Relaxed structures from a DFT study of Ba on Mo's site in MoTe2 (P63/mmc)

They can include metastable forms and reference structures, such as a clean host or a free molecule. Learned potentials proposed many of the starting structures, and made any amorphous part.

A periodic cell (BaMo17Te36, charge +1, net moment 1 μB), relaxed in HSE06 with forces of up to 0.11 eV/Å left:
54
Lattice="10.6266 0 0 5.3133 9.2029 0 0 0 14.1809" pbc="T T T"
Te 8.96 7.228 1.479
Te 2.161 0.66 1.645
Te 8.669 0.909 1.624
Te 5.38 0.98 1.633
Te 12.384 7.242 1.643
Te 10.493 4.627 1.653
Te 3.411 4.019 1.849
Te 7.079 4.051 1.824
Te 5.277 7.176 1.829
Mo 3.785 1.862 3.542
Mo 6.958 1.92 3.541
Ba 10.793 2.142 3.525
Mo 5.28 5.091 3.544
Mo 12.34 5.407 3.545
Mo 8.647 5.458 3.55
Mo 7.299 7.821 3.538
Mo 13.998 8.133 3.543
Mo 10.599 8.174 3.543
Te 3.414 4.017 5.238
Te 7.076 4.048 5.265
Te 5.281 7.176 5.257
Te 2.157 0.664 5.425
Te 5.382 0.977 5.449
Te 10.503 4.598 5.441
Te 12.384 7.241 5.446
Te 8.68 0.916 5.451
Te 8.961 7.22 5.599
Te 5.302 5.106 8.849
Te 3.541 2.044 8.864
Te 7.085 2.048 8.866
Te 10.627 2.045 8.855
Te 8.841 5.109 8.875
Te 12.396 5.111 8.862
Te 7.072 8.174 8.874
Te 10.629 8.185 8.875
Te 14.172 8.178 8.863
Mo 1.77 1.028 10.634
Mo 5.317 1.032 10.635
Mo 8.865 1.029 10.633
Mo 3.545 4.093 10.633
Mo 7.067 4.096 10.632
Mo 10.629 4.089 10.631
Mo 5.309 7.141 10.633
Mo 8.857 7.162 10.632
Mo 12.405 7.158 10.63
Te 3.54 2.044 12.403
Te 7.085 2.049 12.402
Te 10.627 2.046 12.41
Te 5.302 5.105 12.416
Te 8.843 5.107 12.389
Te 12.396 5.112 12.401
Te 7.072 8.171 12.39
Te 10.631 8.181 12.39
Te 14.172 8.177 12.399

A periodic cell (BaMo17Te36, net moment 2 μB), relaxed in HSE06:
54
Lattice="10.6266 0 0 5.3133 9.2029 0 0 0 14.1809" pbc="T T T"
Te 2.128 0.797 1.59
Te 8.601 0.877 1.62
Te 5.358 0.995 1.626
Te 10.607 4.521 1.609
Te 12.376 7.224 1.639
Te 8.923 7.195 1.678
Te 3.428 4.029 1.82
Te 7.088 4.069 1.822
Te 5.284 7.167 1.837
Mo 3.767 1.914 3.542
Mo 6.913 1.955 3.542
Ba 10.718 2.088 3.533
Mo 5.249 5.055 3.543
Mo 12.379 5.358 3.544
Mo 7.223 8.055 3.536
Mo 13.986 8.094 3.544
Mo 10.663 8.217 3.542
Mo 8.811 5.274 3.55
Te 5.289 7.168 5.247
Te 3.431 4.027 5.267
Te 7.085 4.064 5.267
Te 8.921 7.195 5.405
Te 12.375 7.218 5.447
Te 2.13 0.8 5.476
Te 8.608 0.881 5.46
Te 5.363 0.992 5.458
Te 10.608 4.497 5.489
Te 5.308 5.111 8.847
Te 3.544 2.046 8.868
Te 7.084 2.048 8.866
Te 10.627 2.045 8.856
Te 8.844 5.112 8.866
Te 12.399 5.114 8.865
Te 7.075 8.173 8.866
Te 10.622 8.182 8.864
Te 14.172 8.18 8.862
Mo 1.771 1.025 10.633
Mo 5.319 1.025 10.635
Mo 8.865 1.029 10.632
Mo 3.552 4.098 10.632
Mo 7.072 4.099 10.632
Mo 10.628 4.092 10.631
Mo 5.313 7.145 10.632
Mo 8.856 7.161 10.632
Mo 12.401 7.165 10.63
Te 3.542 2.046 12.399
Te 7.086 2.049 12.401
Te 10.627 2.046 12.408
Te 5.309 5.109 12.417
Te 8.846 5.11 12.397
Te 12.4 5.114 12.396
Te 7.076 8.171 12.398
Te 10.625 8.177 12.401
Te 14.171 8.178 12.399

A periodic cell (BaMo17Te36, charge -1, net moment 1 μB), relaxed in HSE06 with forces of up to 0.13 eV/Å left:
54
Lattice="10.6266 0 0 5.3133 9.2029 0 0 0 14.1809" pbc="T T T"
Te 2.148 0.812 1.56
Te 8.54 0.847 1.576
Te 10.631 4.514 1.569
Te 5.342 1.004 1.654
Te 8.905 7.183 1.737
Te 12.376 7.203 1.672
Te 3.455 4.046 1.833
Te 7.104 4.066 1.84
Te 5.29 7.185 1.862
Ba 10.668 2.054 3.451
Mo 3.743 1.936 3.562
Mo 6.919 1.949 3.561
Mo 5.267 5.066 3.566
Mo 8.849 5.251 3.561
Mo 12.385 5.325 3.564
Mo 7.223 8.097 3.559
Mo 13.981 8.107 3.564
Mo 10.665 8.221 3.556
Te 3.455 4.044 5.29
Te 7.109 4.063 5.282
Te 5.294 7.19 5.266
Te 8.908 7.182 5.382
Te 12.372 7.202 5.448
Te 2.066 0.857 5.486
Te 8.619 0.889 5.472
Te 5.344 1 5.461
Te 10.63 4.417 5.489
Te 5.311 5.112 8.837
Te 3.546 2.047 8.86
Te 7.083 2.046 8.858
Te 10.628 2.046 8.85
Te 8.848 5.113 8.856
Te 12.401 5.115 8.856
Te 7.08 8.175 8.856
Te 10.621 8.18 8.855
Te 14.169 8.181 8.855
Mo 1.774 1.025 10.627
Mo 5.318 1.023 10.628
Mo 8.864 1.03 10.626
Mo 3.555 4.1 10.623
Mo 7.074 4.1 10.623
Mo 10.63 4.095 10.625
Mo 5.314 7.147 10.623
Mo 8.856 7.161 10.626
Mo 12.398 7.164 10.625
Te 3.546 2.05 12.393
Te 7.084 2.05 12.393
Te 10.628 2.047 12.402
Te 5.312 5.112 12.411
Te 8.844 5.112 12.391
Te 12.405 5.115 12.39
Te 7.076 8.171 12.393
Te 10.623 8.176 12.4
Te 14.171 8.175 12.391

A periodic cell (BaMo17Te36, charge -2, net moment 2 μB), relaxed in HSE06 with forces of up to 0.13 eV/Å left:
54
Lattice="10.6266 0 0 5.3133 9.2029 0 0 0 14.1809" pbc="T T T"
Te 2.075 0.842 1.566
Te 8.591 0.87 1.591
Te 10.624 4.455 1.571
Te 5.333 0.987 1.673
Te 8.895 7.178 1.7
Te 12.375 7.193 1.682
Te 3.479 4.055 1.848
Te 7.112 4.062 1.822
Te 5.305 7.203 1.828
Mo 3.695 1.907 3.542
Mo 6.951 1.955 3.542
Ba 10.663 2.086 3.539
Mo 5.309 5.113 3.543
Mo 8.844 5.275 3.544
Mo 12.355 5.303 3.544
Mo 7.226 8.099 3.542
Mo 14.017 8.117 3.544
Mo 10.645 8.191 3.542
Te 3.48 4.053 5.237
Te 7.112 4.061 5.263
Te 5.306 7.204 5.259
Te 5.333 0.985 5.411
Te 8.894 7.177 5.385
Te 12.375 7.191 5.404
Te 2.074 0.843 5.512
Te 8.594 0.871 5.492
Te 10.623 4.449 5.517
Te 5.311 5.113 8.842
Te 3.547 2.048 8.863
Te 7.081 2.047 8.863
Te 10.629 2.045 8.855
Te 8.846 5.111 8.86
Te 12.403 5.114 8.858
Te 7.08 8.173 8.862
Te 10.622 8.18 8.855
Te 14.169 8.178 8.86
Mo 1.777 1.024 10.633
Mo 5.316 1.022 10.634
Mo 8.863 1.028 10.632
Mo 3.556 4.099 10.632
Mo 7.074 4.099 10.632
Mo 10.63 4.096 10.63
Mo 5.314 7.147 10.631
Mo 8.857 7.159 10.631
Mo 12.398 7.162 10.63
Te 3.546 2.048 12.405
Te 7.083 2.047 12.403
Te 10.628 2.046 12.408
Te 5.311 5.111 12.421
Te 8.847 5.111 12.401
Te 12.403 5.114 12.401
Te 7.079 8.171 12.402
Te 10.623 8.175 12.408
Te 14.169 8.176 12.4

A periodic cell (BaMo17Te36, charge -3, net moment 1 μB), relaxed in HSE06 with forces of up to 0.12 eV/Å left:
54
Lattice="10.6266 0 0 5.3133 9.2029 0 0 0 14.1809" pbc="T T T"
Te 2.05 0.849 1.543
Te 8.601 0.879 1.564
Te 10.618 4.434 1.576
Te 5.336 0.992 1.667
Te 8.89 7.19 1.739
Te 12.384 7.205 1.683
Te 7.104 4.07 1.831
Te 5.305 7.182 1.827
Te 3.451 4.037 1.858
Mo 3.671 1.873 3.541
Mo 6.95 1.947 3.54
Ba 10.652 2.051 3.544
Mo 5.281 5.099 3.542
Mo 8.87 5.246 3.542
Mo 12.328 5.311 3.543
Mo 7.183 8.139 3.542
Mo 14.033 8.116 3.543
Mo 10.667 8.219 3.542
Te 3.451 4.036 5.225
Te 7.104 4.069 5.249
Te 5.306 7.181 5.259
Te 8.89 7.188 5.345
Te 5.337 0.991 5.415
Te 12.383 7.204 5.403
Te 2.054 0.848 5.538
Te 8.6 0.877 5.521
Te 10.618 4.431 5.514
Te 5.311 5.111 8.841
Te 3.548 2.047 8.862
Te 7.082 2.047 8.862
Te 10.63 2.046 8.856
Te 8.846 5.112 8.859
Te 12.403 5.115 8.858
Te 7.08 8.172 8.86
Te 10.622 8.178 8.854
Te 14.171 8.179 8.858
Mo 1.778 1.023 10.634
Mo 5.317 1.021 10.635
Mo 8.863 1.027 10.633
Mo 3.555 4.098 10.634
Mo 7.074 4.098 10.634
Mo 10.63 4.098 10.633
Mo 5.315 7.145 10.633
Mo 8.856 7.159 10.633
Mo 12.399 7.163 10.632
Te 3.547 2.046 12.409
Te 7.085 2.046 12.408
Te 10.63 2.047 12.41
Te 5.311 5.11 12.426
Te 8.846 5.111 12.406
Te 12.403 5.115 12.405
Te 7.079 8.171 12.408
Te 10.623 8.175 12.412
Te 14.171 8.177 12.405

A periodic cell (BaMo17Te36, charge -4), relaxed in HSE06:
54
Lattice="10.6266 0 0 5.3133 9.2029 0 0 0 14.1809" pbc="T T T"
Te 2.052 0.872 1.56
Te 8.604 0.879 1.559
Te 10.637 4.414 1.565
Te 5.336 1.008 1.716
Te 12.397 7.189 1.724
Te 7.124 4.084 1.821
Te 5.326 7.196 1.823
Te 8.892 7.182 1.757
Te 3.512 4.072 1.851
Mo 3.646 1.938 3.545
Mo 6.998 1.986 3.541
Ba 10.633 2.045 3.545
Mo 5.331 5.124 3.544
Mo 8.886 5.216 3.544
Mo 12.357 5.252 3.544
Mo 14.082 8.133 3.548
Mo 7.184 8.152 3.545
Mo 10.659 8.203 3.544
Te 3.512 4.072 5.237
Te 7.125 4.082 5.262
Te 5.328 7.194 5.271
Te 8.893 7.181 5.332
Te 5.339 1.008 5.371
Te 12.397 7.187 5.366
Te 2.053 0.871 5.526
Te 8.608 0.879 5.527
Te 10.637 4.411 5.526
Te 5.326 5.122 8.841
Te 3.56 2.056 8.859
Te 7.094 2.055 8.861
Te 10.642 2.055 8.857
Te 8.861 5.121 8.856
Te 12.416 5.122 8.855
Te 7.094 8.181 8.857
Te 10.635 8.187 8.854
Te 14.183 8.186 8.856
Mo 1.793 1.03 10.635
Mo 5.328 1.032 10.638
Mo 8.873 1.035 10.635
Mo 3.569 4.107 10.635
Mo 7.089 4.107 10.635
Mo 10.643 4.109 10.636
Mo 5.329 7.156 10.635
Mo 8.868 7.166 10.635
Mo 12.413 7.168 10.633
Te 3.559 2.056 12.416
Te 7.096 2.054 12.415
Te 10.642 2.055 12.413
Te 5.327 5.12 12.429
Te 8.86 5.121 12.414
Te 12.417 5.123 12.412
Te 7.094 8.182 12.414
Te 10.637 8.183 12.417
Te 14.182 8.184 12.409

A periodic cell (BaMo17Te36, charge +2), relaxed in HSE06 with forces of up to 0.11 eV/Å left:
54
Lattice="10.6266 0 0 5.3133 9.2029 0 0 0 14.1809" pbc="T T T"
Te 2.15 0.732 1.642
Te 8.62 0.882 1.641
Te 5.368 0.977 1.619
Te 10.566 4.593 1.643
Te 8.936 7.204 1.554
Te 12.377 7.231 1.621
Te 3.417 4.021 1.83
Te 7.085 4.062 1.825
Te 5.287 7.178 1.834
Mo 3.81 1.91 3.542
Mo 6.902 1.942 3.543
Ba 10.724 2.118 3.531
Mo 5.259 5.076 3.545
Mo 8.704 5.397 3.549
Mo 12.411 5.409 3.548
Mo 7.273 7.902 3.538
Mo 13.976 8.076 3.543
Mo 10.622 8.177 3.543
Te 3.419 4.02 5.26
Te 7.084 4.059 5.265
Te 5.291 7.18 5.252
Te 2.154 0.735 5.428
Te 8.628 0.891 5.437
Te 5.369 0.973 5.463
Te 10.568 4.566 5.453
Te 8.937 7.2 5.529
Te 12.378 7.231 5.47
Te 5.303 5.109 8.849
Te 3.541 2.046 8.867
Te 10.625 2.045 8.853
Te 7.084 2.05 8.867
Te 8.845 5.11 8.874
Te 12.394 5.112 8.865
Te 7.072 8.176 8.87
Te 10.626 8.186 8.873
Te 14.176 8.181 8.862
Mo 1.768 1.029 10.631
Mo 5.32 1.031 10.636
Mo 8.866 1.031 10.632
Mo 3.549 4.095 10.631
Mo 7.069 4.099 10.63
Mo 10.63 4.086 10.631
Mo 5.312 7.141 10.633
Mo 8.857 7.162 10.632
Mo 12.407 7.162 10.627
Te 3.539 2.042 12.399
Te 10.627 2.043 12.41
Te 7.088 2.05 12.402
Te 5.305 5.104 12.414
Te 8.845 5.104 12.392
Te 12.4 5.11 12.395
Te 7.076 8.172 12.39
Te 10.631 8.178 12.391
Te 14.174 8.177 12.396

A periodic cell (BaMo17Te36, charge -2), relaxed in HSE06:
54
Lattice="10.6266 0 0 5.3133 9.2029 0 0 0 14.1809" pbc="T T T"
Te 2.098 0.843 1.58
Te 8.593 0.874 1.596
Te 5.356 1.001 1.62
Te 10.638 4.468 1.579
Te 12.385 7.224 1.644
Te 3.417 4.022 1.827
Te 7.105 4.067 1.837
Te 5.291 7.166 1.847
Te 8.905 7.192 1.767
Mo 3.775 1.912 3.542
Mo 6.896 1.945 3.541
Ba 10.671 2.067 3.541
Mo 5.24 5.047 3.543
Mo 8.875 5.22 3.543
Mo 12.381 5.365 3.544
Mo 7.18 8.128 3.543
Mo 13.994 8.085 3.545
Mo 10.695 8.243 3.543
Te 7.105 4.066 5.245
Te 5.292 7.165 5.242
Te 3.418 4.022 5.258
Te 8.906 7.19 5.319
Te 12.385 7.222 5.444
Te 2.099 0.844 5.501
Te 8.595 0.875 5.488
Te 5.358 1 5.463
Te 10.638 4.464 5.508
Te 5.311 5.112 8.841
Te 3.546 2.048 8.865
Te 7.083 2.048 8.863
Te 10.629 2.046 8.854
Te 8.845 5.112 8.86
Te 12.403 5.116 8.861
Te 7.077 8.172 8.86
Te 10.62 8.179 8.857
Te 14.172 8.18 8.858
Mo 1.775 1.023 10.632
Mo 5.318 1.022 10.634
Mo 8.864 1.028 10.631
Mo 3.557 4.1 10.631
Mo 7.073 4.099 10.631
Mo 10.629 4.097 10.631
Mo 5.314 7.145 10.631
Mo 8.855 7.16 10.631
Mo 12.398 7.166 10.629
Te 3.545 2.047 12.402
Te 7.086 2.047 12.404
Te 10.628 2.047 12.408
Te 5.312 5.111 12.422
Te 8.845 5.112 12.401
Te 12.403 5.117 12.398
Te 7.077 8.172 12.404
Te 10.622 8.175 12.407
Te 14.171 8.177 12.401

A periodic cell (BaMo17Te36, charge -2), relaxed in HSE06 with forces of up to 0.16 eV/Å left:
54
Lattice="10.6266 0 0 5.3133 9.2029 0 0 0 14.1809" pbc="T T T"
Te 2.07 0.847 1.577
Te 8.586 0.868 1.555
Te 10.621 4.437 1.583
Te 5.332 0.997 1.657
Te 8.91 7.188 1.722
Te 12.376 7.191 1.662
Te 3.474 4.052 1.824
Te 7.109 4.064 1.836
Te 5.302 7.203 1.84
Mo 3.703 1.921 3.541
Mo 6.944 1.917 3.54
Ba 10.624 2.031 3.542
Mo 5.278 5.098 3.542
Mo 8.887 5.258 3.543
Mo 12.369 5.313 3.543
Mo 7.237 8.136 3.542
Mo 13.983 8.126 3.544
Mo 10.675 8.216 3.542
Te 7.108 4.062 5.246
Te 5.304 7.202 5.247
Te 3.474 4.052 5.26
Te 5.333 0.996 5.426
Te 8.911 7.187 5.362
Te 12.376 7.189 5.423
Te 2.072 0.846 5.503
Te 8.586 0.868 5.529
Te 10.621 4.433 5.505
Te 5.313 5.114 8.842
Te 3.547 2.05 8.864
Te 7.082 2.049 8.864
Te 10.629 2.047 8.856
Te 8.848 5.113 8.86
Te 12.403 5.115 8.861
Te 7.081 8.174 8.862
Te 10.622 8.18 8.857
Te 14.171 8.179 8.861
Mo 1.776 1.025 10.633
Mo 5.316 1.022 10.633
Mo 8.862 1.028 10.632
Mo 3.557 4.1 10.632
Mo 7.075 4.1 10.632
Mo 10.629 4.097 10.631
Mo 5.316 7.148 10.632
Mo 8.857 7.16 10.632
Mo 12.398 7.164 10.631
Te 3.546 2.049 12.403
Te 7.084 2.048 12.403
Te 10.629 2.047 12.408
Te 5.314 5.113 12.422
Te 8.848 5.113 12.402
Te 12.404 5.115 12.4
Te 7.08 8.174 12.404
Te 10.623 8.177 12.407
Te 14.171 8.177 12.4

A periodic cell (BaMo17Te36), relaxed in HSE06 with forces of up to 0.12 eV/Å left:
54
Lattice="10.6266 0 0 5.3133 9.2029 0 0 0 14.1809" pbc="T T T"
Te 2.222 0.778 1.565
Te 8.454 0.799 1.571
Te 5.343 1.012 1.648
Te 10.638 4.608 1.573
Te 8.912 7.189 1.706
Te 12.387 7.201 1.664
Te 3.469 4.052 1.854
Te 7.107 4.072 1.871
Te 5.298 7.189 1.892
Ba 10.65 2.055 3.313
Mo 3.772 1.954 3.586
Mo 6.861 1.962 3.595
Mo 5.274 5.074 3.612
Mo 8.823 5.306 3.595
Mo 12.415 5.338 3.591
Mo 13.963 8.049 3.6
Mo 7.26 8.051 3.594
Mo 10.665 8.216 3.562
Te 3.447 4.037 5.314
Te 7.128 4.059 5.316
Te 5.307 7.212 5.301
Te 2.021 0.867 5.415
Te 8.636 0.899 5.401
Te 10.616 4.37 5.437
Te 8.932 7.19 5.443
Te 5.322 0.988 5.493
Te 12.354 7.184 5.486
Te 10.628 2.046 8.844
Te 5.31 5.111 8.833
Te 14.168 8.181 8.848
Te 3.544 2.046 8.854
Te 7.084 2.046 8.851
Te 8.85 5.112 8.852
Te 12.398 5.112 8.852
Te 7.082 8.177 8.851
Te 10.625 8.184 8.856
Mo 1.772 1.027 10.622
Mo 5.319 1.027 10.624
Mo 8.865 1.03 10.618
Mo 3.555 4.098 10.617
Mo 7.075 4.1 10.616
Mo 10.629 4.092 10.621
Mo 5.316 7.146 10.613
Mo 8.858 7.162 10.619
Mo 12.4 7.163 10.618
Te 10.626 2.045 12.397
Te 3.544 2.05 12.386
Te 7.087 2.053 12.384
Te 5.312 5.112 12.402
Te 8.844 5.111 12.383
Te 12.404 5.113 12.383
Te 7.076 8.17 12.382
Te 10.625 8.177 12.391
Te 14.174 8.175 12.379

A periodic cell (BaMo17Te36), relaxed in HSE06 with forces of up to 0.11 eV/Å left:
54
Lattice="10.6266 0 0 5.3133 9.2029 0 0 0 14.1809" pbc="T T T"
Te 2.196 0.789 1.56
Te 8.475 0.796 1.591
Te 5.328 1 1.647
Te 10.642 4.596 1.596
Te 12.371 7.197 1.641
Te 8.909 7.194 1.709
Te 3.459 4.041 1.841
Te 7.098 4.069 1.853
Te 5.298 7.189 1.874
Ba 10.671 2.061 3.332
Mo 3.733 1.929 3.582
Mo 6.903 1.952 3.566
Mo 5.26 5.07 3.581
Mo 8.849 5.265 3.561
Mo 12.404 5.329 3.588
Mo 7.233 8.109 3.56
Mo 13.977 8.07 3.576
Mo 10.661 8.204 3.553
Te 3.473 4.047 5.323
Te 7.109 4.071 5.292
Te 5.311 7.195 5.28
Te 8.651 0.903 5.436
Te 8.912 7.187 5.396
Te 2.014 0.895 5.463
Te 5.346 0.99 5.467
Te 10.635 4.367 5.458
Te 12.372 7.199 5.471
Te 10.627 2.045 8.849
Te 5.312 5.112 8.838
Te 3.544 2.046 8.86
Te 7.084 2.048 8.86
Te 8.848 5.113 8.86
Te 12.398 5.114 8.858
Te 7.081 8.176 8.86
Te 10.623 8.182 8.862
Te 14.17 8.18 8.857
Mo 1.772 1.026 10.628
Mo 5.318 1.025 10.63
Mo 8.863 1.029 10.627
Mo 3.555 4.099 10.624
Mo 7.074 4.099 10.626
Mo 10.629 4.091 10.626
Mo 5.315 7.147 10.624
Mo 8.857 7.161 10.631
Mo 12.4 7.164 10.627
Te 10.627 2.046 12.403
Te 3.544 2.051 12.391
Te 7.085 2.05 12.394
Te 5.311 5.111 12.409
Te 8.846 5.109 12.392
Te 12.403 5.112 12.387
Te 7.076 8.172 12.392
Te 10.625 8.178 12.397
Te 14.173 8.176 12.391

A periodic cell (BaMo17Te36, charge -1, net moment 3 μB), relaxed in HSE06 with forces of up to 0.16 eV/Å left:
54
Lattice="10.6266 0 0 5.3133 9.2029 0 0 0 14.1809" pbc="T T T"
Te 2.079 0.838 1.577
Te 8.576 0.863 1.564
Te 10.621 4.474 1.608
Te 5.332 1.001 1.682
Te 8.891 7.191 1.721
Te 12.388 7.205 1.687
Te 3.484 4.058 1.822
Te 7.104 4.069 1.813
Te 5.299 7.189 1.827
Mo 3.683 1.925 3.542
Mo 6.977 1.953 3.535
Ba 10.619 2.039 3.528
Mo 5.296 5.101 3.544
Mo 8.848 5.25 3.544
Mo 12.369 5.296 3.544
Mo 7.205 8.106 3.544
Mo 10.656 8.201 3.541
Mo 14.031 8.13 3.551
Te 3.485 4.056 5.264
Te 7.102 4.064 5.265
Te 5.305 7.19 5.27
Te 5.345 0.997 5.397
Te 8.898 7.175 5.362
Te 12.382 7.189 5.402
Te 2.081 0.839 5.485
Te 8.587 0.865 5.513
Te 10.622 4.442 5.498
Te 5.31 5.111 8.846
Te 3.546 2.047 8.864
Te 7.084 2.048 8.865
Te 10.63 2.046 8.856
Te 8.846 5.112 8.863
Te 12.403 5.116 8.861
Te 7.08 8.175 8.865
Te 10.624 8.18 8.859
Te 14.171 8.179 8.862
Mo 1.776 1.027 10.634
Mo 5.318 1.024 10.632
Mo 8.866 1.03 10.632
Mo 3.554 4.098 10.632
Mo 7.075 4.099 10.633
Mo 10.631 4.096 10.63
Mo 5.315 7.147 10.631
Mo 8.858 7.161 10.632
Mo 12.4 7.164 10.632
Te 3.547 2.047 12.404
Te 7.084 2.047 12.402
Te 10.629 2.049 12.408
Te 5.31 5.111 12.418
Te 8.848 5.113 12.399
Te 12.402 5.115 12.4
Te 7.079 8.173 12.4
Te 10.625 8.179 12.405
Te 14.172 8.178 12.399

A periodic cell (BaMo17Te36, charge +1, net moment 3 μB), relaxed in HSE06:
54
Lattice="10.6266 0 0 5.3133 9.2029 0 0 0 14.1809" pbc="T T T"
Te 2.168 0.746 1.612
Te 8.57 0.862 1.593
Te 5.375 1 1.645
Te 10.584 4.576 1.621
Te 8.943 7.206 1.667
Te 12.388 7.231 1.661
Te 3.406 4.011 1.849
Te 7.074 4.07 1.835
Te 5.281 7.154 1.861
Ba 10.687 2.073 3.465
Mo 3.78 1.891 3.575
Mo 6.929 1.96 3.566
Mo 5.24 5.042 3.565
Mo 8.786 5.289 3.564
Mo 12.373 5.375 3.574
Mo 7.223 8.041 3.562
Mo 13.995 8.113 3.566
Mo 10.673 8.222 3.563
Te 3.416 4.019 5.289
Te 7.077 4.069 5.294
Te 5.285 7.155 5.27
Te 8.934 7.2 5.447
Te 2.1 0.799 5.46
Te 8.642 0.902 5.474
Te 5.385 0.993 5.484
Te 10.593 4.484 5.465
Te 12.388 7.237 5.472
Te 10.627 2.044 8.846
Te 5.306 5.109 8.836
Te 3.543 2.042 8.853
Te 7.086 2.048 8.854
Te 8.848 5.111 8.855
Te 12.395 5.114 8.851
Te 7.077 8.176 8.855
Te 10.625 8.182 8.854
Te 14.173 8.182 8.85
Mo 1.772 1.026 10.62
Mo 5.32 1.026 10.619
Mo 8.866 1.03 10.62
Mo 3.55 4.097 10.614
Mo 7.074 4.099 10.617
Mo 10.629 4.092 10.619
Mo 5.312 7.146 10.617
Mo 8.858 7.162 10.619
Mo 12.403 7.165 10.616
Te 3.545 2.046 12.383
Te 10.627 2.046 12.396
Te 7.086 2.05 12.386
Te 5.306 5.108 12.399
Te 8.845 5.111 12.382
Te 12.401 5.115 12.382
Te 7.076 8.172 12.383
Te 10.628 8.179 12.386
Te 14.172 8.176 12.385

A periodic cell (BaMo17Te36, charge +1, net moment 1 μB), relaxed in DD-RSH-CAM with forces of up to 0.10 eV/Å left:
54
Lattice="10.6266 0 0 5.3133 9.2029 0 0 0 14.1809" pbc="T T T"
Te 8.942 7.214 1.517
Te 2.14 0.723 1.621
Te 8.621 0.876 1.611
Te 5.359 0.98 1.618
Te 10.537 4.585 1.641
Te 12.37 7.227 1.635
Te 7.103 4.056 1.822
Te 5.291 7.191 1.836
Te 3.441 4.038 1.851
Mo 3.769 1.879 3.543
Mo 6.922 1.925 3.543
Ba 10.73 2.101 3.525
Mo 5.307 5.098 3.545
Mo 8.708 5.428 3.55
Mo 12.349 5.383 3.548
Mo 7.31 7.901 3.538
Mo 13.985 8.1 3.545
Mo 10.606 8.176 3.543
Te 3.445 4.036 5.239
Te 7.102 4.053 5.269
Te 5.296 7.192 5.252
Te 2.137 0.727 5.446
Te 8.634 0.886 5.466
Te 5.362 0.976 5.466
Te 10.541 4.554 5.455
Te 12.371 7.226 5.458
Te 8.943 7.21 5.566
Te 10.626 2.045 8.849
Te 5.303 5.108 8.842
Te 3.54 2.046 8.861
Te 7.085 2.05 8.862
Te 8.844 5.11 8.869
Te 12.396 5.111 8.857
Te 7.072 8.176 8.867
Te 10.627 8.186 8.868
Te 14.174 8.179 8.857
Mo 1.77 1.03 10.633
Mo 5.318 1.033 10.635
Mo 8.866 1.03 10.632
Mo 3.549 4.095 10.631
Mo 7.069 4.099 10.631
Mo 10.631 4.089 10.63
Mo 5.311 7.141 10.632
Mo 8.858 7.163 10.632
Mo 12.407 7.16 10.628
Te 3.539 2.044 12.406
Te 10.626 2.045 12.414
Te 7.087 2.05 12.406
Te 5.304 5.105 12.42
Te 8.845 5.106 12.395
Te 12.399 5.11 12.402
Te 7.074 8.172 12.395
Te 10.631 8.179 12.395
Te 14.173 8.176 12.401

A periodic cell (BaMo17Te36, net moment 2 μB), relaxed in DD-RSH-CAM:
54
Lattice="10.6266 0 0 5.3133 9.2029 0 0 0 14.1809" pbc="T T T"
Te 2.129 0.799 1.579
Te 8.605 0.879 1.609
Te 5.361 0.995 1.618
Te 10.608 4.518 1.596
Te 12.377 7.224 1.633
Te 8.922 7.194 1.674
Te 3.427 4.029 1.815
Te 7.087 4.066 1.818
Te 5.282 7.169 1.835
Mo 3.768 1.912 3.542
Mo 6.916 1.952 3.542
Ba 10.722 2.091 3.534
Mo 5.248 5.054 3.543
Mo 8.811 5.272 3.549
Mo 12.376 5.359 3.545
Mo 7.223 8.056 3.537
Mo 13.983 8.098 3.544
Mo 10.662 8.218 3.543
Te 5.287 7.169 5.25
Te 3.43 4.026 5.272
Te 7.085 4.062 5.27
Te 8.921 7.195 5.41
Te 2.13 0.801 5.488
Te 8.611 0.883 5.471
Te 5.364 0.993 5.466
Te 10.608 4.499 5.5
Te 12.376 7.22 5.456
Te 5.308 5.111 8.841
Te 3.543 2.046 8.864
Te 7.084 2.048 8.862
Te 10.627 2.044 8.851
Te 8.844 5.111 8.863
Te 12.399 5.114 8.861
Te 7.074 8.173 8.862
Te 10.622 8.182 8.86
Te 14.172 8.18 8.857
Mo 1.771 1.025 10.633
Mo 5.319 1.026 10.635
Mo 8.865 1.029 10.632
Mo 3.553 4.098 10.632
Mo 7.072 4.099 10.632
Mo 10.628 4.092 10.631
Mo 5.312 7.144 10.632
Mo 8.856 7.161 10.632
Mo 12.401 7.165 10.629
Te 3.542 2.046 12.403
Te 7.087 2.048 12.405
Te 10.626 2.045 12.413
Te 5.308 5.108 12.422
Te 8.845 5.109 12.4
Te 12.4 5.114 12.4
Te 7.075 8.171 12.402
Te 10.624 8.176 12.404
Te 14.171 8.177 12.403

A periodic cell (BaMo17Te36, charge -1, net moment 1 μB), relaxed in DD-RSH-CAM with forces of up to 0.13 eV/Å left:
54
Lattice="10.6266 0 0 5.3133 9.2029 0 0 0 14.1809" pbc="T T T"
Te 2.152 0.811 1.549
Te 8.542 0.849 1.565
Te 5.345 1.005 1.644
Te 10.63 4.519 1.558
Te 8.904 7.182 1.731
Te 12.376 7.205 1.663
Te 3.453 4.045 1.829
Te 7.104 4.062 1.836
Te 5.287 7.187 1.859
Ba 10.674 2.058 3.448
Mo 3.745 1.931 3.563
Mo 6.922 1.945 3.562
Mo 5.267 5.065 3.567
Mo 8.849 5.249 3.562
Mo 12.38 5.328 3.565
Mo 7.223 8.098 3.56
Mo 13.977 8.111 3.565
Mo 10.664 8.221 3.555
Te 3.454 4.043 5.294
Te 7.109 4.06 5.286
Te 5.291 7.192 5.27
Te 8.908 7.181 5.388
Te 2.067 0.857 5.496
Te 8.623 0.892 5.481
Te 5.346 1 5.47
Te 10.629 4.416 5.5
Te 12.372 7.203 5.457
Te 10.628 2.045 8.846
Te 5.311 5.112 8.831
Te 3.545 2.047 8.856
Te 7.083 2.046 8.855
Te 8.847 5.112 8.852
Te 12.4 5.115 8.852
Te 7.079 8.174 8.853
Te 10.621 8.18 8.851
Te 14.169 8.181 8.851
Mo 1.774 1.025 10.627
Mo 5.318 1.023 10.628
Mo 8.864 1.03 10.626
Mo 3.556 4.101 10.624
Mo 7.073 4.1 10.624
Mo 10.63 4.095 10.625
Mo 5.314 7.146 10.623
Mo 8.856 7.161 10.626
Mo 12.398 7.164 10.625
Te 3.545 2.05 12.397
Te 7.084 2.049 12.397
Te 10.627 2.046 12.406
Te 5.311 5.112 12.416
Te 8.844 5.111 12.395
Te 12.404 5.114 12.394
Te 7.076 8.17 12.397
Te 10.622 8.176 12.404
Te 14.171 8.175 12.394
